DFT results

| Compound | Symmetry | Case | Method | Remark | Result | measured |
|---|---|---|---|---|---|---|
| zincblende BN | - | -1.6% biaxial strain in the (001) plane | GW (G0W0@PBE) | - | computed energy band gap 5.88 eV | unstrained BN (cubic, F-43m): band gap 6.0 eV |
| NiAs-type MnSe | - | - | LDA | - | volume per atom 17.3 Å3/atom | MnSe (P63mc): volume 24.70 Å³/atom (diffraction) |
| WMo3S4Se4 | P3m1 | +2.4% biaxial strain in the (0001) plane, other dimensions held | PET-OMat-S+D3(BJ) (machine-learned potential) | - | strain energy 16.06 meV per atom; average in-plane normal stress (+ tensile, − compressive) 5.524 GPa | - |
| Hg2ZnTe3 | I-4m2 | - | GGA-PBEsol | doubtful | C44 23.55 GPa; Hill-averaged Poisson ratio 0.340; longitudinal acoustic velocity (polycrystalline average) 3.005 km s⁻¹; polycrystalline transverse sound velocity 1.481 km s⁻¹; Debye temperature ΘD from the average sound velocity 155.5 K | - |
| Ta3Al5 | P4/mmm | - | PET-OMAD-S (machine-learned potential) | - | Hill-averaged shear modulus GH 73.67 GPa; Young's modulus E in the Hill approximation 187.8 GPa; C11 191.8 GPa; C12 131.8 GPa; C13 90.83 GPa; C33 239.6 GPa | - |
| CaTiAsBr | Pmm2 | - | PET-OMat-S (machine-learned potential) | - | frequency of the lowest Γ-point optical mode (negative values denote imaginary frequencies) 53.00 cm^-1 | - |
| Ba2RuNbO6 | P4/mmm | - | LAK | - | electronic density of states near the Fermi level (within about 0.2 eV) 0.195 states/eV per atom; spin polarization near EF -82.38 %; largest local spin magnetic moment μ_spin 0.836 μ_B | - |
| NbSeTe | R3m | on the lattice of MoSeTe | PBE+D3(BJ) | - | density of states at the Fermi level 1.192 states/eV per atom; average Fermi velocity 2.322 10⁵ m/s | - |
| Sc2Se2Te | - | two-dimensional crystal | LDA | - | mean nearest-neighbor separation 2.656 Å; vertical distance between the top and bottom atoms 6.395 Å; unit-cell edge length a 3.899 Å; mean distance between the scandium site and the 6 closest atoms 2.776 Å | - |
| ordered CdSe0.5Te0.5 | P4/mmm | - | GGA-PBEsol | - | electronic density of states near the Fermi level (within about 0.2 eV) 0.370 states/eV per atom; average Fermi velocity 4.848 10⁵ m/s | - |
| fluorite-type PtGa2 | - | - | PET-MAD-S 1.6 (machine-learned potential) | - | volume per atom 17.5 Å3/atom | volume 17.21 Å³/atom (diffraction) |
| LiSbSeTe | P3m1 | - | SevenNet-l3i5 (machine-learned potential) | - | C44 9.76 GPa | - |
| GeSi5 | Cm | +1.2% biaxial strain in the (001) plane | r²SCAN | - | strain energy 3.871 meV per atom; average in-plane normal stress (+ tensile, − compressive) 2.345 GPa | - |
| Li2ClF | P4/mmm | -1.5% uniaxial strain along [100] | GW (G0W0@PBE) | - | computed minimum direct energy gap 9.693 eV | - |
| In3PAsSb | Imm2 | - | GGA-PBEsol | - | formation energy per atom -0.12 eV atom⁻¹ | - |
| ordered MoS0.5SeTe0.5 | P3m1 | P3m1 order with 27% unlike pairs | SCAN | doubtful: it includes the strain energy of another functional's geometry | energy relative to the P3m1 ordering with 31% unlike pairs -2.124 meV per atom | - |
| InBr | - | two-dimensional crystal | LDA | - | computed minimum direct energy gap 2.304 eV | - |
| LaScAl2O6 | P-3m1 | +0.5% biaxial strain in the (10-10) plane | GGA-PBE | - | volume per atom 12.2 Å3/atom | - |
| wurtzite GaP | - | - | RPBE | - | Hill-averaged shear modulus GH 47.57 GPa; Young's modulus E in the Hill approximation 116.8 GPa; C11 142.6 GPa; C12 44.78 GPa; C13 27.07 GPa | GaP (F-43m): shear modulus 55.3 GPa (isotropic average of measured elastic constants), Young's modulus 140 GPa |
| WSSe | P-3m1 | - | CHGNet 0.3.0+D3(BJ) (machine-learned potential) | without LO-TO splitting | top zone-centre optical mode 382 cm^-1 | WSSe (P3m1): highest zone-centre phonon 422 cm⁻¹ (film, 1 layer, 10 K, Raman) |
| M'-GdTaO4 | - | - | HSE | - | total magnetic moment per atom 1.17 μ_B/atom | GdTaO4 (C2/c): saturation moment per atom 1.147 μB (powder, saturating magnetisation at 2 K and 9 T) |
| Sn3P2 | Pn-3m | - | r²SCAN | - | formation energy per atom 0.38 eV atom⁻¹ | - |
| ζ′-Ag2Ga | - | -0.5% biaxial strain in the (0001) plane | GGA-PBEsol | doubtful | electronic density of states near the Fermi level (within about 0.2 eV) 0.297 states/eV per atom | - |
| GaSe | - | sheet, +1% uniaxial strain along a shortest lattice vector | GGA-PBEsol | - | mh* (harmonic average over directions) 2.937 m₀; strain energy 0.561 meV per atom; in-plane uniaxial stress (+ tensile, − compressive) 0.691 N/m | - |